compound & symmetry & case & method & remark & result \\
\hline
RbAu2Ga & Pmna & - & DFT (r2SCAN) & - & E_form -0.32 eV per atom \\
MgCdInAsSe2 & P3m1 & - & DFT (r2SCAN) & - & computed band-gap energy 0.92 eV \\
LiScS2 & R-3m & - & r2SCAN with the gap of HSE06, with independent particles & - & k_film(248 nm) 0.77; film refractive index at 248 nm 2.43 \\
FeRu3Si6 & Pbcn & - & hybrid DFT (HSE06) & - & computed band-gap energy 1.30 eV \\
ordered Sc0.5Al0.5N & Pna21 & - & DFT (r2SCAN) & - & magnetic moment per atom 0.00 Bohr magnetons per atom \\
Ba2Hf7O16 & R-3 & - & DFT (r2SCAN) & - & lattice contribution to the thermal conductivity at room temperature, maximized over direction (Boltzmann equation, r2SCAN functional) 6.15 W/(m K) \\
MgCd2Te3 & Cc & - & ensemble Monte Carlo (on r2SCAN's valleys corrected by HSE06) & - & v_drift (electrons, F = 100 kV/cm) 0.63 10⁷ cm/s \\
MgMnSi & Pnma & - & DFT (r2SCAN) & - & volume per atom 16.4 Å3/atom \\
Ag2In2Mo9Se11 & C2/c & - & hybrid DFT (HSE06) & - & volume per atom 21.9 Å3/atom \\
CsBiSb & Fmmm & - & hybrid DFT (HSE06) & - & computed band-gap energy 0.94 eV \\
cubic ReO3 & - & (111)-oriented surface & DFT (r2SCAN) & - & surface formation energy 0.87 J/m² \\
schafarzikite-type ZnSb2O4 & - & temperature: 300 & DFT (r2SCAN) & - & lattice contribution to the thermal conductivity at room temperature, maximized over direction (Boltzmann equation, r2SCAN functional) 2.67 W/(m K); isotopically pure average lattice thermal conductivity at room temperature (r2SCAN, BTE) 1.92 W/(m K); τ_4ph⁻¹/τ_tot⁻¹ for heat-carrying modes (r2SCAN-BTE, T = 300 K) 27.4 %; phonon mean free path at which the normalized cumulative κL reaches 0.5 (BTE with r2SCAN, T = 300 K) 5.3 nm; BTE-calculated LTC along the a axis at room temperature using r2SCAN 1.51 W/(m K); κL along b at room temperature (r2SCAN, phonon BTE) 1.51 W/(m K) \\
ScAsTe3 & C2/m & temperature: 600, bands: hse06, carriers: holes, doping: 19 & phonons at Γ and the response to a field (r2SCAN+rVV10) & - & total (electronic + ionic) dielectric constant passed to AMSET 25.6; ħω_po 14 meV \\
Ni3Ga2Al & P-6m2 & - & DFT (r2SCAN) & - & volume per atom 13.8 Å3/atom \\
Li4CuZnSi2 & P-4m2 & - & DFT (r2SCAN) & - & compression modulus 67 GPa \\
HfAs2S2 & R-3m & temperature: 300 & r2SCAN+rVV10 & without scattering by electrons & κ_lat along the highest-conductivity axis (T = 300 K, r2SCAN+rVV10) 28.2 W/(m K); isotopically pure average lattice thermal conductivity at room temperature (r2SCAN, BTE) 19.14 W/(m K); BTE-calculated LTC along the a axis at room temperature using r2SCAN 28.22 W/(m K); κL along b at room temperature (r2SCAN, phonon BTE) 28.22 W/(m K); lattice thermal conductivity along [001] at room temperature obtained by solving the BTE with r2SCAN force constants 0.80 W/(m K) \\
LuS2 & P21/c & - & DFT (r2SCAN) & - & mass per unit volume 6.93 g/cm3; energy relative to the most stable decomposition products 80 meV atom⁻¹; cohesive energy 5.27 eV per atom \\
ScHf2ZrOs4 & I4/mmm & (112) surface & DFT (r2SCAN) & - & surface formation energy 2.88 J/m² \\
HfSnGeS4 & Pnma & - & TASK & - & TASK-calculated energy separation between the lowest direct gap and the fundamental gap 0.02 eV \\
WMo2Tc3Al & P4/mmm & - & DFT (r2SCAN) & - & E_form -0.20 eV per atom \\
Li4ScZn12Al12 & I-43m & - & r2SCAN, for the best-conducting or the mean polarisation & above a zero of ε1 at 0.87 eV that is too damped to count & ħω_p of the lowest plasmon (most conductive polarisation or polarisation average) 13.94 eV \\
HgZn3Si4As8 & P-4 & gap: own, wavelength: 589, thickness: 500 & DFT (r2SCAN) & - & computed energy of the absorption threshold above the fundamental gap 0.14 eV; computed Kane energy at the minimum direct band gap 5.10 eV; index of refraction at 589 nm 3.89; birefringence (λ = 589 nm) 0.011 \\
BiAsO3 & P21/c & - & hybrid DFT (HSE06) & - & computed band-gap energy 3.94 eV \\
ThMo6Te6Se2 & R-3 & - & hybrid DFT (HSE06) & - & computed direct band gap 1.18 eV \\
Zn7O6S & R3 & - & DFT (r2SCAN) & - & rigidity modulus 40 GPa; Young's modulus 110 GPa \\
Pr2O2S & P-3m1 & - & the Hubbard-I limit (on PBEsol, with multiplets scaled to measurement) & - & valency of the f-element ion within the Hubbard-I approximation 3; VB → f electron transfer energy in the Hubbard-I limit 5.3 eV \\
BeV4Se8 & F-43m & - & DFT (r2SCAN) & - & mass per unit volume 5.44 g/cm3; energy relative to the most stable decomposition products -7 meV atom⁻¹; cohesive energy 4.22 eV per atom \\
CsInSb2As2 & C2 & - & r2SCAN+rVV10 & - & E_form -0.35 eV per atom \\
Hf5ZrN4 & C2/m & (11-2) surface & DFT (r2SCAN) & - & surface formation energy 1.68 J/m² \\
ordered Hf0.5Zr0.5C & R-3m & spin-orbit: if heavy & Ziman's formula (on r2SCAN's electron-phonon coupling, with PBEsol's spin-orbit correction) & - & r2SCAN phonon-limited temperature coefficient of resistivity α at room temperature with any correction for spin-orbit coupling 0.508 % per K \\
CuAgP4 & P21/c & temperature: 600, bands: hse06, carriers: holes, doping: 19 & AMSET without the carriers' screening of phonons (r2SCAN's bands fitted to HSE06's, with spin-orbit coupling) & - & AMSET-predicted Seebeck coefficient α at nh = 10¹⁹ cm⁻³ and T = 600 K 366 μV K⁻¹; AMSET power factor S²σ at optimal hole doping at 600 K 50.4 μW/(cm K²); AMSET best-axis power factor S²σ at optimal hole doping at 600 K 70.2 μW/(cm K²); p-type power factor anisotropy at 600 K (AMSET, best-axis peak over worst-axis value at the same doping) 2.3; peak p-type ZT at 600 K with an assumed lattice thermal conductivity 1.53 \\
LuYGaSbO7 & P4122 & - & DFT (r2SCAN) & - & E_form -2.81 eV per atom \\